Formula, Symmetry, Case, Theory, Remark, Result, measured
Fe2GaN3, "Imm2, orthorhombic", "(100) in-plane biaxial strain of +2.4%, no out-of-plane cell relaxation", DFT-PBEsol, -, electronic density of states near the Fermi level (within about 0.2 eV) 0.625 states/eV per atom; strain energy Es 17.52 meV/atom; ⟨σ∥⟩ (tension positive) 10.95 GPa, -
ZrRu3C, "Pm-3m, cubic", pressure: 4 GPa, DFT-PBEsol, -, electronic density of states near the Fermi level (within about 0.2 eV) 0.285 states/eV per atom, -
Hf4CN3, "Cmmm, orthorhombic", (001)-plane biaxial strain: -0.5%, rev-vdW-DF2, -, electronic density of states near the Fermi level (within about 0.2 eV) 0.266 states/eV per atom, -
Ta2ZrN3, "P-62m, hexagonal", in the Ta2NbN3 lattice, PBE+rVV10L, -, electronic density of states near the Fermi level (within about 0.2 eV) 0.248 states/eV per atom, -
Au2Na, Fd-3m, -, AM05, -, electronic density of states near the Fermi level (within about 0.2 eV) 0.243 states/eV per atom, -
ZrSiS4, "R-3m, rhombohedral", -, DFT-PBEsol, -, electronic density of states near the Fermi level (within about 0.2 eV) 0.447 states/eV per atom, -
NiAs-type TiS, -, -, DFT-r2SCAN, -, electronic density of states near the Fermi level (within about 0.2 eV) 0.628 states/eV per atom; average band velocity magnitude at EF 2.705 10⁵ m/s, -
PtPdGeSi, "Pm, monoclinic", -, DFT-PBE, -, electronic density of states near the Fermi level (within about 0.2 eV) 0.247 states/eV per atom, -
Zr2Ti2CN3, R3m, -, DFT-r2SCAN, -, electronic density of states near the Fermi level (within about 0.2 eV) 0.344 states/eV per atom, -
Ta3Zn, Pmm2, -, vdW-DF-cx, -, electronic density of states near the Fermi level (within about 0.2 eV) 0.898 states/eV per atom; average band velocity magnitude at EF 3.008 10⁵ m/s, -
TeMoO6, Pm, -, rVV10, doubtful, electronic density of states near the Fermi level (within about 0.2 eV) 0.157 states/eV per atom, -
ordered Sn0.4Ge0.3Si0.3, "Imm2, orthorhombic", under uniaxial strain of +1.5% in the [001] direction, DFT-PBEsol, -, electronic density of states near the Fermi level (within about 0.2 eV) 0.090 states/eV per atom, -
Ti6GaAs, "P-6m2, hexagonal", (0001)-plane biaxial strain: -1%, RPBE, -, electronic density of states near the Fermi level (within about 0.2 eV) 0.890 states/eV per atom, -
IrCo3, "P-6m2, hexagonal", (0001)-plane biaxial strain: -2%, revTPSS, -, electronic density of states near the Fermi level (within about 0.2 eV) 1.053 states/eV per atom; average band velocity magnitude at EF 3.036 10⁵ m/s; spin polarization P close to the Fermi level -18.90 %; largest on-site spin moment 1.694 μB, -
TiN, "P63/mmc, hexagonal", in the HfN lattice, DFT-PBEsol, -, electronic density of states near the Fermi level (within about 0.2 eV) 0.486 states/eV per atom, -
BaPbIrO4, "I4mm, tetragonal", -, DFT-r2SCAN, -, electronic density of states near the Fermi level (within about 0.2 eV) 0.431 states/eV per atom, -
La2AgZnSb4, P-4m2, -, DFT-r2SCAN, -, electronic density of states near the Fermi level (within about 0.2 eV) 0.181 states/eV per atom, -
ordered Sn0.5Ge0.25Si0.25, "Pmm2, orthorhombic", (100)-plane biaxial strain: +0.75%, DFT-PBE, -, electronic density of states near the Fermi level (within about 0.2 eV) 0.066 states/eV per atom, -
L10 FePt, "P4/mmm, tetragonal", (001)-plane biaxial strain: +1%, PW91, -, electronic density of states near the Fermi level (within about 0.2 eV) 0.632 states/eV per atom; average band velocity magnitude at EF 5.207 10⁵ m/s; spin polarization P close to the Fermi level -32.98 %; largest on-site spin moment 2.877 μB, "FePt (P4/mmm): ordered moment 2.8 μB (for Fe, by neutron diffraction, on a bulk sample)"
Ga2AsBi, "R3m, rhombohedral", in the Ga2AsSb lattice, DFT-PBE, -, electronic density of states near the Fermi level (within about 0.2 eV) 0.110 states/eV per atom, -
ordered In0.5Ga0.25Al0.25Sb, "P3m1, trigonal", (11-20)-plane biaxial strain: -3.6%, TPSS, -, electronic density of states near the Fermi level (within about 0.2 eV) 0.028 states/eV per atom, -
K2Mg3Ga3, R3m, -, DFT-r2SCAN, -, electronic density of states near the Fermi level (within about 0.2 eV) 0.272 states/eV per atom, -
Ni4AuCuSn2, "R-3m, rhombohedral", -, DFT (LDA), -, electronic density of states near the Fermi level (within about 0.2 eV) 0.504 states/eV per atom, -
LuVCd, "I4mm, tetragonal", -, AM05, not the ground state, electronic density of states near the Fermi level (within about 0.2 eV) 1.044 states/eV per atom; average band velocity magnitude at EF 2.022 10⁵ m/s; spin polarization P close to the Fermi level 21.12 %; largest on-site spin moment 2.383 μB, -